First-principles data

orthorhombic InScO₂ (space group Ima2) was studied in hybrid DFT (HSE06), where its lattice parameter along the a axis equals 6.015 Å, its unit-cell parameter b equals 8.343 Å, its lattice parameter c equals 5.426 Å, its density equals 4.678 g/cm^3, its mean nearest-neighbor separation equals 2.100 Å and its mean interatomic distance between indium and its 3 nearest neighbouring atoms equals 2.444 Å.
Within DFT (r2SCAN), Zr6MnPb2 (space group P-62m) is found to have an enthalpy of formation of -0.22 eV atom⁻¹.
Within rev-vdW-DF2, a (100)-oriented film of LaIrAl₃ (thickness ~9 Å, Ge replacing the outermost Al atoms) is found to have a WF of 4.07 eV.
Within PBEsol+D3(BJ), a nanosheet of rhombohedral MgSnSi₂O₆ (space group R3) (2-layer) (remark: doubtful) is found to have an ionisation energy of 3.64 eV.
Within DFT (PBEsol), C substituting for O in La5Sn3O (space group P63/mcm) (1 in 4) is found to have a substitution energy E_sub of 5.53 eV.
A Cl-on-Se substitution (Cl(Se)) (next to 3 Cd and 1 Zn) in monoclinic Cd₂Zn₃Se₂Te₃ (space group Cm) (16.7% Cl-doped) was studied in hybrid DFT (HSE06), where its calculated largest spacing between adjacent energy levels near the Fermi level equals 1.601 eV and its calculated occupied-unoccupied gap equals 0.000 eV.
Within PET-MAD-S 1.6 (machine-learned potential), Ta3Nb3B8 (space group P-1) is found to have an incompressibility of 229 GPa.
The (001) surface of SnGe2 (space group C2/m) (8.2 Å film, hydrogen-capped) was studied in DFT (PBEsol), where its ionisation energy equals 4.23 eV.
Within DFT (r2SCAN), an Al-on-Ga substitution (Al(Ga)) in tetragonal VFe₆Ga (space group P4/mmm) (1 of 4 replaced) (remark: doubtful) is found to have a substitution energy E_sub of -0.27 eV.
DyRh2Si2 (space group I4/mmm) was studied in hybrid DFT (HSE06), where its electronic DOS in a window of about ±0.4 eV centered on the Fermi energy equals 0.298 states/eV per atom, its spin polarization near the Fermi level equals 0.86 % and its largest atomic spin magnetic moment equals 5.063 Bohr magnetons. In experiments on it, the ordered moment is 9.9 μB (for Dy, neutron diffraction).
Within PBEsol+U, a Cu-on-Co substitution (Cu(Co)) in tetragonal CoPtO₄ (space group I4₁md) (1 of 4 replaced) is found to have an electronic DOS in a window of about ±0.4 eV centered on the Fermi energy of 0.560 states/eV per atom, a spin polarization near the Fermi level of -0.09 %, a total magnetic moment per cell of 7.813 Bohr magnetons and a largest atomic spin magnetic moment of 2.479 Bohr magnetons.
Within DFT (PBEsol), a Co-on-Ni substitution (Co(Ni)) in rhombohedral NiCu₂Al₂ (space group R3̄m) (1 of 7 replaced) is found to have an electronic DOS in a window of about ±0.4 eV centered on the Fermi energy of 0.587 states/eV per atom, a spin polarization near the Fermi level of -16.28 %, a total magnetic moment per cell of 2.207 Bohr magnetons and a largest atomic spin magnetic moment of 1.578 Bohr magnetons.
Within PET-OMAD-S (machine-learned potential), orthorhombic LaTaO₄ is found to have a cell volume per atom of 14.1 A^3/atom. Experiment gives LaTaO4 (Cmc21) a volume of 13.72 Å³/atom (diffraction).
Within rMS-RPBEl, NdRh2B2C (space group I4/mmm) is found to have a net magnetic moment μ of 0.48 μB/atom.
A Zn-on-Cu substitution (Zn(Cu)) in stannite Cu₂FeSnS₄ (1 of 8 replaced) was studied in hybrid DFT (HSE06) (remark: not the ground state; doubtful: the moment doesn't fit the electron count, so bands are partly filled on this k-mesh), where its calculated largest spacing between adjacent energy levels near the Fermi level equals 1.024 eV, its calculated occupied-unoccupied gap equals 0.000 eV, its total magnetic moment per cell equals 15.75 Bohr magnetons and its largest atomic spin magnetic moment equals 3.479 Bohr magnetons. As measured, undoped Cu2FeSnS4 (tetragonal stannite, I-42m) has a band gap of 1.39 eV (powder, UV-Vis-NIR absorption).
rhombohedral Ni₂AgSn₄ (space group R3̄m) was studied in DFT (r2SCAN), where its electronic DOS in a window of about ±0.2 eV centered on the Fermi energy equals 0.339 states/eV per atom.
A Cd-on-Tl substitution (Cd(Tl)) in cubic Tl₂ReCl₆ (space group Fm3̄m) (1 of 8 replaced) was studied in DD-RSH-CAM (remark: not the ground state; doubtful: the cell's symmetry or starting geometry may have kept it from a lower structure), where its calculated largest spacing between adjacent energy levels near the Fermi level equals 2.062 eV and its calculated occupied-unoccupied gap equals 2.062 eV.
Within HSEsol, D019 WCo3 (space group P63/mmc) is found to have an electronic DOS in a window of about ±0.4 eV centered on the Fermi energy of 0.337 states/eV per atom, a spin polarization near the Fermi level of 6.90 % and a largest atomic spin magnetic moment of 1.122 Bohr magnetons.
The (010) surface of WP2 (space group C2/m) (6.3 Å film) was studied in hybrid DFT (HSE06) (remark: doubtful: it includes the strain energy of another functional's geometry), where its surface energy per unit area equals 2.02 J/m^2.
Within DFT (PBEsol), BaSr3Sb2O (space group I4mm) is found to have an electron effective mass m* of 0.17 m_0.
monoclinic Sn₂PbCd₂S₅ (space group C2/m) was studied in DFT (PBEsol) (remark: doubtful: the gap is so narrow that the bands may be crossed or inverted), where its calculated VBM–CBM gap equals 0.08 eV.
The (110) surface of Ba3Zn4Ge2 (space group C2/m) (16.5 Å film) was studied in HISS, where its electronic DOS in a window of about ±0.2 eV centered on the Fermi energy equals 0.457 states/eV per atom.
Within DFT (r2SCAN), tetragonal Zr₂MoAu (110) (space group P4/mmm) (thickness t = 4.8 Å) is found to have a surface energy per unit area of 1.73 J/m^2.
A sheet of Hg4TeSO8 (space group P2) (1 layer) was studied in HSE06@PBE, where its ionisation energy equals 7.97 eV.